First-principles data

According to PBE, elpasolite Cs<sub>2</sub>LiLaCl<sub>6</sub> (on the lattice of Cs2LiYCl6) has a total (electronic + ionic) dielectric constant of 10.0.
At the LDA level, wurtzite AlAs in P63mc (-3% biaxial strain in the (0001) plane) shows a total (electronic + ionic) dielectric constant of 11.2. Experiment gives unstrained AlAs (zincblende, F-43m) a static permittivity of 10.1 (298 K).
According to PBE, cubic KO<sub>4</sub>Cl in No. 216 has a total (electronic + ionic) dielectric constant of 10.8. Measurements on KO4Cl (Pnma) find a static permittivity of 5.9 (295 K, dielectric measurement at 2 MHz).
At the PBEsol level, Cs2LiLaF6 in Fm-3m shows a total (electronic + ionic) dielectric constant of 11.8.